Relaxed structures from a DFT study of interstitial Fe in SrTiO3 (Pm-3m)

They can include metastable forms and reference structures, such as a clean host or a free molecule. Learned potentials proposed many of the starting structures, and made any amorphous part.

A periodic cell (FeO36Sr12Ti12, charge +4, net moment 4 μB), relaxed in DD-RSH-CAM with forces of up to 0.19 eV/Å left:
61
Lattice="3.9067 7.8133 3.9067 3.9067 3.9067 -7.8133 -3.9067 7.8133 -3.9067" pbc="T T T"
Ti 1.972 9.682 -9.687
O 1.931 9.811 -7.857
Sr 3.873 7.771 -7.835
Sr -0.009 11.716 -7.847
O 1.942 13.637 -7.849
Sr 3.873 15.646 -7.773
Ti -1.997 9.841 -5.971
O 3.912 5.837 -5.905
Ti 2.094 5.874 -5.859
O 1.908 7.793 -5.89
O 3.885 9.702 -5.943
Ti 5.727 9.739 -5.94
O 0.015 9.811 -5.881
Ti 1.905 9.816 -5.873
O 1.999 11.723 -5.86
O 5.745 11.708 -5.905
Ti 1.933 13.659 -5.865
O 3.873 13.733 -5.871
Ti 5.799 13.671 -5.888
O 1.891 15.614 -5.885
O 3.843 17.586 -5.873
O -0.022 5.861 -5.818
O 0.004 13.599 -5.849
O -1.867 7.774 -5.728
Sr -0.033 11.659 -3.962
Sr 3.818 11.671 -3.957
Sr 0.013 3.928 -3.898
O 2.02 5.853 -3.895
O -2.014 6.004 -3.915
Fe -1.953 7.801 -3.922
Sr 3.971 7.833 -3.884
O -1.932 9.6 -3.93
O 5.752 9.726 -3.924
O 2.013 9.804 -3.916
Sr 7.188 11.665 -3.946
O 1.929 13.698 -3.894
O 5.812 13.694 -3.939
Sr 3.911 15.617 -3.914
O 1.94 17.53 -3.892
Sr 0.606 7.849 -3.841
O -1.96 7.811 -2.122
Ti 1.753 13.591 -2.051
O 0.002 5.861 -1.979
Ti 5.836 9.703 -1.962
O 0.01 9.767 -1.969
O -1.957 11.683 -2.02
O 5.738 11.76 -1.957
O -0.049 13.688 -1.96
O 1.92 3.867 -1.927
Ti 1.987 5.843 -1.925
O 2.021 7.808 -1.908
Ti -1.88 9.85 -1.881
Ti 2.009 9.784 -1.882
O 3.878 9.779 -1.891
O 1.982 11.766 -1.914
O 1.949 5.832 -0.015
Sr 0.009 7.814 -0.022
Sr 3.84 7.821 -0.025
O 1.916 9.789 0
O 3.89 9.719 1.942
O 1.94 11.747 1.902

A periodic cell (FeO36Sr12Ti12, charge +3, net moment 3 μB), relaxed in DD-RSH-CAM with forces of up to 0.15 eV/Å left:
61
Lattice="3.9067 7.8133 3.9067 3.9067 3.9067 -7.8133 -3.9067 7.8133 -3.9067" pbc="T T T"
Ti 1.95 9.673 -9.686
Ti 1.944 13.751 -9.694
O 1.92 9.816 -7.854
Sr -0.04 11.736 -7.872
Sr 3.857 7.755 -7.804
O 1.953 13.637 -7.843
Sr 3.876 15.658 -7.811
O 3.91 9.704 -5.953
Ti -2 9.845 -5.964
Ti 1.928 5.85 -5.879
O 3.905 5.879 -5.869
O 1.949 7.82 -5.891
O 0.023 9.813 -5.856
Ti 1.938 9.814 -5.878
O 2.029 11.73 -5.853
O 5.743 11.722 -5.898
O 0.005 13.575 -5.87
Ti 1.931 13.663 -5.872
Ti 5.798 13.676 -5.917
O 3.878 13.762 -5.865
O 1.852 15.609 -5.884
O 3.864 17.522 -5.882
O -1.923 7.811 -5.713
Sr 7.188 11.684 -3.956
Sr 0.009 3.952 -3.944
O 1.973 5.835 -3.897
O -1.962 6.01 -3.91
Fe -1.965 7.809 -3.913
Sr 0.594 7.835 -3.886
Sr 3.95 7.827 -3.918
O -1.969 9.608 -3.919
O 5.757 9.729 -3.913
O 2.028 9.794 -3.912
Sr -0.01 11.671 -3.937
Sr 3.827 11.693 -3.922
O 1.928 13.701 -3.892
O 5.815 13.688 -3.925
Sr 3.903 15.597 -3.875
O 1.96 17.522 -3.883
O -2.006 7.807 -2.114
O -1.93 3.933 -2.004
O 0.006 9.718 -1.988
Ti 5.83 9.701 -1.966
O -1.928 11.688 -2.014
Ti 1.913 13.586 -2.047
O 3.892 13.65 -1.957
O 1.904 3.869 -1.918
Ti 1.97 5.841 -1.932
O 0.006 5.887 -1.941
O 2.04 7.803 -1.936
Ti 1.973 9.774 -1.904
O 3.879 9.82 -1.877
O 1.905 11.745 -1.909
O 5.843 11.709 -1.94
O -0.025 13.715 -1.935
O 1.984 5.847 -0.013
Sr 0.004 7.808 -0.026
Sr 3.864 7.805 -0.009
O 1.896 9.77 -0.001
Ti 1.889 5.84 1.869
O 3.879 9.726 1.923

A periodic cell (FeO36Sr12Ti12), relaxed in DD-RSH-CAM:
61
Lattice="3.9067 7.8133 3.9067 3.9067 3.9067 -7.8133 -3.9067 7.8133 -3.9067" pbc="T T T"
O 1.941 7.824 -9.76
O 1.985 11.72 -9.731
Sr 0.019 7.808 -7.813
Sr 3.876 7.793 -7.831
O -1.939 9.767 -7.814
O 1.94 9.77 -7.825
Sr -0.02 11.724 -7.819
O 1.932 13.69 -7.818
Sr 3.874 15.641 -7.831
O 3.905 5.822 -5.906
Ti 1.953 5.86 -5.863
O 2.01 7.811 -5.88
O 5.843 7.81 -5.855
Ti 5.834 9.723 -5.884
O 0.023 9.754 -5.852
Ti 1.976 9.794 -5.919
O 3.908 9.763 -5.928
O 1.975 11.718 -5.878
O 5.808 11.727 -5.906
Ti 1.953 13.674 -5.864
O 3.892 13.706 -5.893
O 1.934 15.629 -5.851
O 3.888 17.595 -5.877
O 0.005 5.9 -5.822
Ti -1.945 9.735 -5.824
O 0.019 13.644 -5.834
Sr 0.03 3.927 -3.894
O 2.024 5.86 -3.911
Fe -1.952 7.825 -3.918
Sr 0.488 7.831 -3.888
Sr 3.971 7.812 -3.903
O 5.782 9.744 -3.914
O -1.942 9.82 -3.912
O 2.032 9.792 -3.909
Sr 0.033 11.707 -3.895
Sr 3.843 11.721 -3.916
Sr 7.327 11.7 -3.928
O 1.977 13.654 -3.909
O 5.793 13.678 -3.912
O 1.969 3.903 -1.973
Ti -1.964 5.886 -1.991
O 0.022 5.852 -1.968
Ti -1.96 9.733 -1.981
O 0.022 9.774 -1.965
O 1.973 11.727 -1.961
O 1.925 15.63 -2.007
O -0.019 1.965 -1.947
Ti 1.975 5.817 -1.923
O 2.009 7.812 -1.914
Ti 5.836 9.741 -1.896
Ti 1.978 9.807 -1.933
O 3.908 9.773 -1.895
O 5.805 11.725 -1.943
O -0.019 13.669 -1.95
Ti 1.958 13.706 -1.934
O 1.965 5.822 -0.009
Sr 0.023 7.825 -0.024
Sr 3.882 7.8 0.016
O 1.945 9.805 0.002
O 1.945 13.638 -0.002
Ti 1.932 9.804 1.917

A periodic cell (FeO36Sr12Ti12, net moment 2 μB), relaxed in DD-RSH-CAM:
61
Lattice="3.9067 7.8133 3.9067 3.9067 3.9067 -7.8133 -3.9067 7.8133 -3.9067" pbc="T T T"
Ti 1.959 9.755 -9.753
Ti 1.958 13.729 -9.71
Sr 0.011 7.797 -7.787
Sr 3.879 7.771 -7.814
O 1.927 9.775 -7.759
Sr -0.012 11.737 -7.847
O 1.929 13.688 -7.811
Sr 3.903 15.678 -7.808
O 3.902 5.839 -5.887
Ti 1.952 5.86 -5.863
O 2.003 7.803 -5.871
O 5.83 7.815 -5.856
Ti 5.812 9.746 -5.904
Ti -1.96 9.782 -5.883
Ti 1.96 9.804 -5.935
O 3.906 9.755 -5.922
O 1.969 11.729 -5.852
O 5.799 11.7 -5.899
Ti 1.953 13.673 -5.863
O 3.88 13.683 -5.893
O 1.94 15.62 -5.876
O 5.842 15.567 -5.855
O 3.868 17.603 -5.91
O 0.008 5.883 -5.841
O 0.04 9.746 -5.819
O 0.029 13.666 -5.836
O 1.982 17.574 -3.969
Sr 0.026 3.95 -3.914
O 2.022 5.871 -3.916
Fe -1.953 7.819 -3.915
Sr 0.618 7.842 -3.882
Sr 3.989 7.843 -3.883
O 5.776 9.75 -3.938
O 2.038 9.786 -3.883
Sr 0.003 11.668 -3.918
Sr 3.824 11.69 -3.936
Sr 7.197 11.691 -3.935
O 1.98 13.659 -3.918
O 5.795 13.665 -3.905
O -1.942 9.775 -3.841
O 1.975 3.969 -1.968
O 0.048 5.878 -1.974
O -1.918 7.888 -1.956
O 1.986 11.722 -1.962
O -0.025 13.637 -1.977
Ti 1.946 13.618 -2.017
O 1.923 15.555 -1.966
Ti 1.98 5.8 -1.915
O 2.018 7.836 -1.921
Ti 5.853 9.73 -1.885
O 0.029 9.806 -1.936
Ti 2 9.787 -1.915
O 3.91 9.781 -1.9
O 5.812 11.733 -1.95
O 1.946 13.674 -0.075
O 1.96 5.845 -0.005
Sr 0.023 7.825 -0.029
Sr 3.883 7.802 0.024
O 1.95 9.783 -0.003
Ti 1.926 9.827 1.909
O 3.863 9.751 1.967

A periodic cell (FeO36Sr12Ti12, charge +4, net moment 2 μB), relaxed in HSE06 with forces of up to 0.13 eV/Å left:
61
Lattice="3.9067 7.8133 3.9067 3.9067 3.9067 -7.8133 -3.9067 7.8133 -3.9067" pbc="T T T"
Ti 1.975 9.684 -9.686
O 1.93 9.814 -7.855
Sr 3.873 7.77 -7.835
Sr -0.012 11.718 -7.847
O 1.935 13.634 -7.849
Sr 3.878 15.647 -7.776
Ti -2.006 9.84 -5.971
O 3.905 5.834 -5.913
Ti 2.08 5.873 -5.859
O 1.911 7.795 -5.894
O 3.882 9.696 -5.944
Ti 5.724 9.743 -5.938
O 0.014 9.81 -5.877
Ti 1.898 9.817 -5.867
O 2.002 11.725 -5.861
O 5.743 11.708 -5.908
Ti 1.933 13.66 -5.863
O 3.871 13.735 -5.877
Ti 5.794 13.669 -5.883
O 1.888 15.615 -5.888
O 3.84 17.596 -5.875
O -0.015 5.859 -5.813
O 0.006 13.598 -5.848
O -1.859 7.776 -5.731
Sr -0.031 11.664 -3.956
Sr 0.01 3.933 -3.898
O 2.025 5.849 -3.898
O -2.015 6.002 -3.915
Fe -1.953 7.801 -3.92
Sr 3.967 7.828 -3.888
O -1.933 9.602 -3.93
O 5.753 9.722 -3.925
O 2.016 9.802 -3.916
Sr 3.82 11.68 -3.949
Sr 7.194 11.674 -3.948
O 1.934 13.702 -3.895
O 5.802 13.698 -3.94
Sr 3.908 15.614 -3.909
O 1.94 17.528 -3.895
Sr 0.598 7.84 -3.844
O -1.964 7.812 -2.119
O 0 5.863 -1.98
Ti 5.844 9.7 -1.968
O 0.011 9.764 -1.971
O -1.958 11.682 -2.023
O 5.723 11.757 -1.958
Ti 1.773 13.592 -2.05
O -0.041 13.69 -1.957
O 1.918 3.866 -1.923
Ti 1.989 5.845 -1.927
O 2.023 7.807 -1.908
Ti -1.876 9.846 -1.882
Ti 2.019 9.782 -1.883
O 3.883 9.777 -1.892
O 1.986 11.765 -1.912
O 1.954 5.83 -0.014
Sr 0.009 7.813 -0.022
Sr 3.843 7.818 -0.018
O 1.916 9.79 -0.001
O 3.887 9.716 1.945
O 1.94 11.749 1.899

A periodic cell (FeO36Sr12Ti12, charge +2, net moment 4 μB), relaxed in HSE06:
61
Lattice="3.9067 7.8133 3.9067 3.9067 3.9067 -7.8133 -3.9067 7.8133 -3.9067" pbc="T T T"
O 1.92 11.712 -9.782
Ti 1.954 9.688 -9.711
Ti 1.945 13.724 -9.719
Sr -0.024 11.726 -7.881
Sr 3.872 7.747 -7.815
O -1.949 9.752 -7.802
O 1.926 9.776 -7.838
O 1.948 13.679 -7.828
Sr 3.889 15.668 -7.824
Ti 1.925 5.85 -5.883
O 3.903 5.863 -5.883
O -1.939 7.814 -5.853
O 1.967 7.814 -5.887
O 3.907 9.713 -5.947
Ti -2.006 9.826 -5.947
O 0.024 9.798 -5.856
Ti 1.932 9.8 -5.898
O 2.023 11.723 -5.877
O 5.745 11.725 -5.905
O 0.007 13.584 -5.862
Ti 1.93 13.661 -5.878
Ti 5.79 13.68 -5.917
O 3.875 13.757 -5.867
O 1.859 15.617 -5.852
O 3.864 17.536 -5.879
Sr 7.198 11.686 -3.955
Sr -0.006 3.957 -3.937
O 1.992 5.845 -3.9
Fe -1.966 7.81 -3.911
Sr 0.583 7.832 -3.89
Sr 3.959 7.818 -3.922
O -1.96 9.75 -3.92
O 5.75 9.734 -3.907
O 2.034 9.79 -3.911
Sr -0.021 11.659 -3.93
Sr 3.818 11.698 -3.926
O 1.936 13.66 -3.903
O 5.799 13.68 -3.919
Sr 3.886 15.605 -3.872
O -1.935 3.917 -1.961
O 1.914 3.886 -1.953
O 0.009 5.879 -1.951
O 0.008 9.725 -1.984
Ti 5.835 9.711 -1.956
O -1.932 11.703 -1.971
Ti 1.909 13.611 -2.03
Ti 1.974 5.831 -1.942
O 2.037 7.804 -1.925
Ti 1.979 9.781 -1.919
O 3.882 9.815 -1.876
O 1.911 11.732 -1.948
O 5.83 11.717 -1.939
O -0.03 13.713 -1.934
O 3.893 13.668 -1.939
O 1.98 5.828 -0.012
Sr -0.01 7.809 -0.05
Sr 3.878 7.801 0.009
O 1.9 9.793 0.001
O 1.936 13.682 0.003
Ti 1.884 5.829 1.874
O 3.876 9.734 1.935

A periodic cell (FeO36Sr12Ti12, charge +1, net moment 3 μB), relaxed in HSE06 with forces of up to 0.11 eV/Å left:
61
Lattice="3.9067 7.8133 3.9067 3.9067 3.9067 -7.8133 -3.9067 7.8133 -3.9067" pbc="T T T"
Ti 1.93 9.718 -9.76
O 1.92 11.684 -9.637
Sr -0.044 11.712 -7.86
Sr 3.849 7.759 -7.835
O 1.921 9.716 -7.825
O -1.928 9.752 -7.805
O 1.948 13.72 -7.793
Sr 3.876 15.652 -7.842
O 3.906 9.71 -5.956
Ti 1.944 5.837 -5.891
O 3.911 5.836 -5.914
O 1.987 7.794 -5.884
Ti -2.016 9.789 -5.912
Ti 1.937 9.793 -5.926
O 2.03 11.717 -5.881
O 5.727 11.739 -5.909
Ti 1.922 13.667 -5.927
Ti 5.77 13.675 -5.923
O 3.874 13.78 -5.85
O 3.87 17.526 -5.896
O -0.005 5.846 -5.835
O -1.918 7.823 -5.817
O 0.034 9.791 -5.84
O 0.01 13.575 -5.845
O 1.841 15.629 -5.827
Sr 7.205 11.653 -3.995
Sr -0.011 3.948 -3.928
O 2.022 5.845 -3.917
O -1.967 5.897 -3.896
Sr 0.582 7.802 -3.926
Sr 3.965 7.8 -3.941
O 5.727 9.74 -3.896
O 2.047 9.782 -3.909
O -1.963 9.875 -3.948
Sr -0.001 11.677 -3.931
Sr 3.806 11.708 -3.93
O 1.938 13.673 -3.878
O 5.804 13.67 -3.922
Sr 3.884 15.61 -3.887
Fe -1.971 7.924 -3.775
O -1.913 3.911 -1.974
O 1.909 3.897 -2.007
O 0.018 5.898 -1.967
Ti -1.962 9.743 -1.979
O 0.008 9.693 -2.014
Ti 1.921 13.66 -2.007
Ti 1.965 5.815 -1.946
O 2.054 7.804 -1.944
Ti 5.813 9.712 -1.939
Ti 1.967 9.785 -1.937
O 3.879 9.834 -1.858
O -1.917 11.731 -1.943
O 1.889 11.736 -1.942
O 5.842 11.712 -1.945
O -0.036 13.745 -1.922
O 1.977 5.821 -0.024
Sr -0.002 7.793 -0.048
Sr 3.871 7.79 0.003
O 1.88 9.781 -0.008
Ti 1.886 5.772 1.882
O 3.885 9.716 1.927

A periodic cell (FeO36Sr12Ti12, net moment 2 μB), relaxed in HSE06:
61
Lattice="3.9067 7.8133 3.9067 3.9067 3.9067 -7.8133 -3.9067 7.8133 -3.9067" pbc="T T T"
O 1.943 7.83 -9.77
Ti 1.948 13.677 -9.757
Sr -0.004 7.811 -7.804
Sr 3.897 7.791 -7.817
O -1.935 9.771 -7.8
O 1.938 9.772 -7.843
Sr -0.004 11.72 -7.827
O 1.918 13.696 -7.821
Sr 3.883 15.662 -7.817
O 3.934 5.801 -5.933
Ti 1.952 5.862 -5.865
O 2.053 7.865 -5.892
Ti -1.969 9.777 -5.869
Ti 1.967 9.771 -5.909
O 3.915 9.802 -5.932
O 1.966 11.729 -5.886
Ti 1.951 13.671 -5.861
O 3.891 13.691 -5.924
Ti 5.81 13.71 -5.87
O 3.885 17.611 -5.884
O -0.023 5.921 -5.798
O 5.843 7.811 -5.843
O 0.026 9.736 -5.846
O 0.022 13.66 -5.804
O 1.946 15.617 -5.842
O 5.756 13.69 -3.972
Sr 0.012 3.93 -3.909
O 2.067 5.853 -3.851
Fe -1.954 7.839 -3.937
Sr 0.627 7.805 -3.904
Sr 4.011 7.826 -3.891
O 5.771 9.742 -3.918
O -1.914 9.841 -3.915
O 2.04 9.793 -3.903
Sr 0.022 11.687 -3.907
Sr 3.802 11.704 -3.92
Sr 7.187 11.716 -3.901
O 1.991 13.637 -3.911
O 1.971 3.898 -1.971
O 0.01 5.847 -1.976
O 0.021 9.767 -1.967
O 1.975 11.726 -1.964
Ti 1.956 13.67 -1.968
O 1.919 15.631 -2.04
O -0.002 1.966 -1.933
Ti -1.945 5.844 -1.945
Ti 1.999 5.813 -1.948
O -1.911 7.811 -1.912
O 1.993 7.814 -1.893
O 3.9 9.732 -1.893
Ti 1.985 9.798 -1.903
Ti 5.838 9.76 -1.899
O 5.76 11.672 -1.931
O -0.014 13.678 -1.945
O 1.966 5.806 -0.001
Sr 0.022 7.82 -0.026
Sr 3.879 7.804 0.018
O 1.95 9.817 -0.003
O 1.923 13.636 0
Ti 1.917 5.824 1.904
O 1.917 7.816 1.891

A periodic cell (FeO36Sr12Ti12, charge +4, net moment 4 μB), relaxed in DD-RSH-CAM with forces of up to 0.19 eV/Å left:
61
Lattice="3.9067 7.8133 3.9067 3.9067 3.9067 -7.8133 -3.9067 7.8133 -3.9067" pbc="T T T"
Ti 1.984 9.68 -9.681
Sr 3.856 7.781 -7.841
O 1.947 9.803 -7.85
Sr -0.036 11.715 -7.827
O 1.938 13.637 -7.843
Sr 3.905 15.682 -7.782
Ti 5.758 9.733 -5.957
Ti -2.037 9.837 -5.956
O 1.964 3.914 -5.853
Ti 1.782 5.84 -5.887
O 3.899 5.837 -5.928
O 2.057 7.753 -5.871
O 0.057 9.747 -5.87
O 3.915 9.741 -5.934
Ti 1.925 9.832 -5.876
O 1.995 11.72 -5.854
O 5.762 11.719 -5.927
O 0.002 13.6 -5.859
Ti 1.934 13.685 -5.879
O 3.875 13.737 -5.9
Ti 5.767 13.68 -5.909
O 1.873 15.607 -5.878
O 3.849 17.526 -5.852
O -0.027 5.871 -5.826
O -1.966 7.807 -5.709
Sr -0.01 11.685 -3.972
Sr 7.167 11.677 -4.005
Sr -0.002 3.938 -3.915
O 1.975 5.825 -3.89
O -2.016 6.016 -3.905
Fe -1.975 7.814 -3.91
Sr 0.598 7.852 -3.889
Sr 3.971 7.86 -3.88
O -1.908 9.61 -3.913
O 5.777 9.723 -3.911
O 2.028 9.794 -3.91
Sr 3.804 11.69 -3.944
O 1.947 13.698 -3.896
O 5.76 13.667 -3.939
Sr 3.879 15.627 -3.887
O 1.94 17.526 -3.878
O -2.072 7.841 -2.105
Ti 1.839 13.585 -2.05
Ti 1.995 5.846 -1.954
O -0.022 5.892 -1.967
O 0.014 9.741 -1.956
Ti 5.886 9.71 -1.961
O -0.029 13.667 -1.969
O 1.937 3.868 -1.92
O 2.033 7.81 -1.931
Ti -1.787 9.837 -1.871
Ti 2.057 9.782 -1.895
O 3.891 9.819 -1.897
O 1.927 11.748 -1.91
O 1.952 5.828 -0.018
Sr 0.031 7.795 -0.003
Sr 3.86 7.803 -0.006
O 1.935 9.785 -0.004
O 1.898 3.848 1.895
O 1.956 11.749 1.905
O 3.89 9.756 1.966

A periodic cell (FeO36Sr12Ti12, charge +2, net moment 2 μB), relaxed in DD-RSH-CAM with forces of up to 0.10 eV/Å left:
61
Lattice="3.9067 7.8133 3.9067 3.9067 3.9067 -7.8133 -3.9067 7.8133 -3.9067" pbc="T T T"
Ti 1.947 9.702 -9.727
Ti 1.949 13.707 -9.735
Sr -0.03 11.727 -7.878
Sr 3.863 7.747 -7.822
O -1.938 9.73 -7.793
O 1.911 9.793 -7.843
O 1.958 13.662 -7.83
Sr 3.882 15.658 -7.828
O 3.908 9.695 -5.961
Ti 1.93 5.849 -5.883
O 3.899 5.886 -5.864
O 1.944 7.816 -5.887
Ti -1.995 9.811 -5.933
Ti 1.941 9.803 -5.906
O 2.039 11.723 -5.866
O 5.729 11.727 -5.896
O 0.006 13.566 -5.873
Ti 1.934 13.661 -5.881
O 3.873 13.775 -5.854
O 1.837 15.616 -5.865
O 3.859 17.514 -5.888
O 1.947 3.901 -5.847
O -1.92 7.814 -5.784
O 0.025 9.819 -5.845
Sr 7.203 11.677 -3.968
Sr 0.004 3.957 -3.934
O 1.975 5.843 -3.899
O -1.957 5.933 -3.901
Fe -1.967 7.815 -3.902
Sr 0.579 7.838 -3.886
Sr 3.959 7.81 -3.931
O -1.979 9.695 -3.918
O 5.742 9.736 -3.905
O 2.039 9.788 -3.907
Sr -0.01 11.666 -3.932
Sr 3.819 11.705 -3.923
O 1.924 13.679 -3.89
O 5.817 13.68 -3.917
Sr 3.894 15.602 -3.878
O -1.921 3.928 -1.979
O -2.01 7.808 -2.022
O 0.007 9.714 -1.993
Ti 5.831 9.707 -1.953
O -1.921 11.699 -1.987
Ti 1.916 13.626 -2.016
O 3.896 13.644 -1.954
O 1.897 3.877 -1.941
Ti 1.973 5.827 -1.94
O 0.01 5.895 -1.935
O 2.045 7.806 -1.937
Ti 1.982 9.786 -1.921
O 3.879 9.834 -1.861
O 1.897 11.741 -1.933
O -0.031 13.727 -1.923
O 1.992 5.837 -0.012
Sr -0.003 7.808 -0.048
Sr 3.874 7.798 0.002
O 1.883 9.783 0
Ti 1.888 5.821 1.873
O 3.871 9.719 1.918
Ti 1.891 9.774 1.891

A periodic cell (FeO36Sr12Ti12, charge +2, net moment 4 μB), relaxed in DD-RSH-CAM:
61
Lattice="3.9067 7.8133 3.9067 3.9067 3.9067 -7.8133 -3.9067 7.8133 -3.9067" pbc="T T T"
O 1.915 11.716 -9.783
Ti 1.952 9.685 -9.71
Ti 1.946 13.728 -9.715
Sr -0.024 11.728 -7.882
Sr 3.87 7.744 -7.815
O -1.947 9.752 -7.802
O 1.923 9.776 -7.838
O 1.948 13.679 -7.826
Sr 3.886 15.67 -7.82
Ti 1.927 5.849 -5.884
O 3.903 5.874 -5.871
O -1.936 7.812 -5.852
O 1.957 7.814 -5.889
O 3.908 9.71 -5.947
Ti -2.002 9.827 -5.949
O 0.025 9.805 -5.856
Ti 1.937 9.802 -5.903
O 2.027 11.723 -5.88
O 5.746 11.724 -5.903
O 0.006 13.584 -5.867
Ti 1.932 13.662 -5.879
Ti 5.791 13.682 -5.919
O 3.875 13.756 -5.862
O 3.862 17.53 -5.877
O 1.853 15.618 -5.85
Sr 7.195 11.683 -3.958
Sr -0.005 3.959 -3.938
O 1.982 5.844 -3.9
O -1.968 5.87 -3.903
Fe -1.967 7.809 -3.912
Sr 0.587 7.834 -3.889
Sr 3.959 7.82 -3.921
O -1.964 9.75 -3.916
O 5.751 9.735 -3.906
O 2.033 9.788 -3.91
Sr -0.016 11.658 -3.935
Sr 3.817 11.696 -3.929
O 1.934 13.662 -3.903
O 5.809 13.681 -3.918
Sr 3.886 15.602 -3.873
O -1.933 3.917 -1.962
O 1.91 3.886 -1.952
O 0.006 9.724 -1.983
Ti 5.831 9.709 -1.953
O -1.931 11.705 -1.97
Ti 1.911 13.609 -2.034
Ti 1.976 5.829 -1.94
O 0.009 5.88 -1.944
O 2.034 7.805 -1.927
Ti 1.981 9.784 -1.917
O 3.88 9.818 -1.876
O 1.908 11.732 -1.947
O 5.841 11.717 -1.938
O -0.031 13.713 -1.936
O 3.895 13.657 -1.949
Sr -0.008 7.807 -0.05
O 1.984 5.828 -0.013
Sr 3.877 7.802 0.007
O 1.895 9.794 0.002
Ti 1.883 5.825 1.87
O 3.875 9.733 1.928

A periodic cell (FeO36Sr12Ti12, charge +1, net moment 1 μB), relaxed in DD-RSH-CAM with forces of up to 0.16 eV/Å left:
61
Lattice="3.9067 7.8133 3.9067 3.9067 3.9067 -7.8133 -3.9067 7.8133 -3.9067" pbc="T T T"
Ti 1.947 13.676 -9.767
Ti 1.932 9.701 -9.741
Sr -0.039 11.726 -7.878
Sr 3.86 7.749 -7.82
O -1.928 9.745 -7.801
O 1.924 9.8 -7.836
Sr 3.872 15.654 -7.84
O 1.944 13.665 -7.745
O 3.9 9.726 -5.953
Ti 1.936 5.854 -5.878
O 3.862 5.875 -5.873
O 1.953 7.822 -5.882
Ti -2.003 9.807 -5.926
O 0.034 9.814 -5.856
Ti 1.944 9.809 -5.918
O 5.738 11.759 -5.888
Ti 1.924 13.662 -5.916
Ti 5.784 13.678 -5.922
O 3.865 17.504 -5.882
O 1.939 3.908 -5.834
O -1.917 7.806 -5.822
O 2.022 11.715 -5.831
O -0.004 13.575 -5.841
O 3.877 13.777 -5.843
O 1.836 15.629 -5.839
O -1.96 9.654 -3.989
Sr 7.202 11.692 -3.952
Sr -0.001 3.954 -3.933
O -1.957 5.887 -3.908
O 1.982 5.853 -3.891
Fe -1.969 7.77 -3.944
Sr 0.582 7.845 -3.886
Sr 3.969 7.806 -3.939
O 2.052 9.781 -3.898
O 5.739 9.756 -3.891
Sr -0.008 11.668 -3.94
Sr 3.815 11.703 -3.936
O 1.929 13.669 -3.876
O 5.809 13.687 -3.906
Sr 3.886 15.598 -3.886
O -2.014 7.733 -2.065
O -1.919 3.915 -1.962
O 0.048 9.719 -1.994
Ti 1.917 13.62 -2.035
O 1.913 3.885 -1.931
Ti 1.967 5.829 -1.931
O 0.016 5.881 -1.938
O 2.048 7.812 -1.932
Ti 5.814 9.71 -1.943
Ti 1.969 9.781 -1.934
O 3.892 9.832 -1.854
O 1.907 11.734 -1.941
O -0.026 13.743 -1.921
O 3.893 13.654 -1.94
O 1.977 5.874 -0.019
Sr -0.002 7.804 -0.047
Sr 3.87 7.797 0.007
O 1.891 9.796 0.005
O 1.988 3.971 1.928
Ti 1.896 5.796 1.881
O 3.883 9.733 1.916

A periodic cell (FeO36Sr12Ti12, charge +1, net moment 3 μB), relaxed in DD-RSH-CAM with forces of up to 0.14 eV/Å left:
61
Lattice="3.9067 7.8133 3.9067 3.9067 3.9067 -7.8133 -3.9067 7.8133 -3.9067" pbc="T T T"
Ti 1.947 13.684 -9.758
Ti 1.929 9.69 -9.723
O 1.914 11.639 -9.737
Sr -0.03 11.723 -7.879
Sr 3.863 7.746 -7.824
O 1.934 9.745 -7.829
O -1.934 9.751 -7.807
Sr 3.872 15.663 -7.836
O 1.943 13.697 -7.745
Ti 1.944 5.843 -5.889
O 3.877 5.854 -5.896
O 1.975 7.807 -5.88
O 3.902 9.732 -5.948
Ti -2.013 9.823 -5.936
O 0.041 9.8 -5.864
Ti 1.942 9.802 -5.915
O 2.021 11.714 -5.854
O 5.74 11.756 -5.904
Ti 1.921 13.665 -5.915
Ti 5.774 13.676 -5.927
O 3.868 17.505 -5.879
O -1.925 7.812 -5.831
O 0 13.582 -5.837
O 3.879 13.77 -5.846
O 1.842 15.629 -5.825
O -1.96 9.788 -3.991
Sr 7.185 11.669 -3.976
Sr -0.012 3.96 -3.936
O -1.967 5.882 -3.9
O 2.003 5.852 -3.905
Sr 0.594 7.819 -3.907
Sr 3.975 7.809 -3.936
Fe -1.966 7.854 -3.859
O 5.74 9.749 -3.891
O 2.045 9.781 -3.905
Sr -0.02 11.662 -3.942
Sr 3.811 11.701 -3.935
O 1.937 13.664 -3.872
O 5.809 13.68 -3.919
Sr 3.878 15.6 -3.876
O -1.924 3.909 -1.973
O 1.921 3.895 -1.979
O 0.021 5.871 -1.951
O 0.037 9.71 -1.999
Ti 1.92 13.628 -2.028
Ti 1.967 5.826 -1.937
O 2.046 7.808 -1.94
Ti 5.809 9.706 -1.941
Ti 1.962 9.783 -1.928
O 3.885 9.825 -1.864
O 1.904 11.733 -1.942
O 5.842 11.714 -1.936
O -0.029 13.738 -1.929
O 3.899 13.656 -1.937
Sr -0.013 7.794 -0.053
O 1.973 5.854 -0.023
Sr 3.872 7.792 0.007
O 1.886 9.787 -0.005
O 1.98 3.967 1.944
Ti 1.892 5.789 1.878
O 3.886 9.738 1.908
